DFT results

vdW-DF3-opt2 gives a Sb dopant on a Ge site (site 1 of 2) in ZnMgGe$_{3}$O$_{8}$ in Cm (doped with 8.33% antimony) a calculated largest spacing between adjacent energy levels near the Fermi level of 2.326 eV and a calculated electronic gap between occupied and empty levels of 0.000 eV. r2SCAN+D3(BJ) predicts that a Te dopant on an Ag site in AgNCO in P2$_{1}$/m (1 in every 8 substituted) has a calculated largest spacing between adjacent energy levels near the Fermi level of 2.077 eV and a calculated electronic gap between occupied and empty levels of 0.198 eV. HSE06+D3(BJ) predicts that an Y dopant on a La site in PbLa$_{2}$I$_{2}$ in P$\bar{3}$m1 (1 in every 14 substituted) has a calculated largest spacing between adjacent energy levels near the Fermi level of 0.325 eV and a calculated electronic gap between occupied and empty levels of 0.325 eV. RS-DDH gives Li substituting for Ge in ZrGeO4 in I41/a (1 in 10) a calculated largest spacing between adjacent energy levels near the Fermi level of 3.759 eV, a calculated electronic gap between occupied and empty levels of 0.960 eV, a net μ$_{spin}$ per cell of 3 μ_B and a largest on-site spin moment of 0.572 μ_B. DSH predicts that Pb substituting for Ti in TiO2-II in Pbcn (1 in 8) has a calculated largest spacing between adjacent energy levels near the Fermi level of 4.312 eV and a calculated electronic gap between occupied and empty levels of 4.312 eV. When TiO2 (Pbcn) is measured, the band gap is 3.18 eV (powder, nanostructure, valence-loss EELS and UV-VIS diffuse reflectance). DFT-HSE06 predicts that ordered CuGa$_{0.5}$Al$_{0.5}$O$_{2}$ in P$\bar{3}$m1 has a calculated largest spacing between adjacent energy levels near the Fermi level of 2.886 eV and a calculated electronic gap between occupied and empty levels of 2.886 eV. Experiment gives CuGa0.5Al0.5O2 (alloy, R-3m) a band gap of 2.84 eV (optical absorption). TASK gives an Ir dopant on a Ni site in CdI2-type NiO$_{2}$ (1 in every 9 substituted) a calculated largest spacing between adjacent energy levels near the Fermi level of 0.263 eV and a calculated electronic gap between occupied and empty levels of 0.068 eV. TPSSh gives a neutral Te-site vacancy (site 4 of 5) in Cd$_{6}$SeTe$_{5}$ in P1 (24-atom simulation cell) a calculated largest spacing between adjacent energy levels near the Fermi level of 1.529 eV and a calculated electronic gap between occupied and empty levels of 1.529 eV. M06 predicts that ordered Mg$_{0.25}$Cd$_{0.5}$Hg$_{0.25}$Te in I$\bar{4}$2m has a calculated largest spacing between adjacent energy levels near the Fermi level of 2.146 eV and a calculated electronic gap between occupied and empty levels of 2.146 eV. DFT-r2SCAN predicts that a Ga dopant on a Mg site in MgCN$_{2}$ in R$\bar{3}$m (doped with 12.5% gallium) has a calculated largest spacing between adjacent energy levels near the Fermi level of 2.418 eV and a calculated electronic gap between occupied and empty levels of 0.000 eV. HSEsol gives neutral antisite Ti on the Zr sublattice in Sn$_{2}$TiZr$_{2}$Se$_{10}$ in C2/m (30-atom simulation cell) a calculated largest spacing between adjacent energy levels near the Fermi level of 0.644 eV and a calculated electronic gap between occupied and empty levels of 0.644 eV. DFT (LDA) predicts that a neutral Na vacancy in NaCrSe2 in P-3m1 (36-atom cell) has a calculated largest spacing between adjacent energy levels near the Fermi level of 0.567 eV and a calculated electronic gap between occupied and empty levels of 0.000 eV. DFT-HSE06 gives a neutral Rb-site vacancy (site 1 of 3) in Rb$_{3}$FrTe$_{2}$ in P$\bar{4}$m2 (24-atom simulation cell) a calculated largest spacing between adjacent energy levels near the Fermi level of 2.214 eV, a net μ$_{spin}$ per cell of 1 μ_B and a largest on-site spin moment of 0.173 μ_B. DD-RSH-CAM gives a neutral In-site vacancy (site 3 of 3) in In$_{3}$Sc$_{2}$YN$_{6}$ in Pmm2 (24-atom simulation cell) a calculated largest spacing between adjacent energy levels near the Fermi level of 1.182 eV, a calculated electronic gap between occupied and empty levels of 0.000 eV, a net μ$_{spin}$ per cell of 3 μ_B and a largest on-site spin moment of 0.517 μ_B. DD-r2SCANH predicts that P substituting for S (site 3 of 3) in MgLa3AlS7 in P63 (1 in 14) (remark: doubtful) has a calculated largest spacing between adjacent energy levels near the Fermi level of 1.790 eV. DFT-r2SCAN gives Mg substituting for In in a sheet of InGaSeTe (1 in 9) a calculated largest spacing between adjacent energy levels near the Fermi level of 0.879 eV and a calculated electronic gap between occupied and empty levels of 0.000 eV.